Computed values

[HISS] Al1 Ga1 In2 Sb4 (space group Amm2): volume per atom = 31.4 Å3/atom
[DFT-LDA] sphalerite-type cadmium(II) telluride, +3% strain applied along the [110] axis: elastic strain energy = 3.883 meV/atom, longitudinal stress in uniaxial tension (+) or compression (−) = 1.230 GPa
[r2SCAN+rVV10] rhenium nitride tetrachloride (space group I4), under 6 GPa pressure: cell length a = 7.601 Å, c lattice constant = 3.902 Å, volumetric mass density = 5.038 g/cm^3, avg. NN distance rNN = 2.072 Å, shortest bond length from Re to its first coordination sphere = 1.671 Å, maximum first-shell bond length around rhenium = 1.671 Å [experiment: ReNCl4 (I4) at ambient pressure: a = 8.267, c = 4.051 Å (crystal structure determination)]
[r2SCAN meta-GGA] Au1 Mg3 Pt2 (space group P4/mmm): volume per atom = 16.1 Å3/atom
[DFT-LDA] C1 N1 Zr8 (space group Fm-3m): DOS within ~0.2 eV of EF = 1.007 states/eV per atom
[MACE-MPA-0 (machine-learned potential)] Fe1 Ga1 Rh1 Zr1 (space group F-43m), +1.5% biaxial strain in (001), no Poisson relaxation: elastic strain energy = 6.931 meV/atom, average in-plane stress (tensile positive) = 4.678 GPa
[BLYP] Al1 O6 Pb1 Sn1 Ti1 (space group Pm): volume per atom = 14.0 Å3/atom
[vdW-DF2] Al2 Ga2 Sr1 Y1 (space group Imm2): volume per atom = 22.9 Å3/atom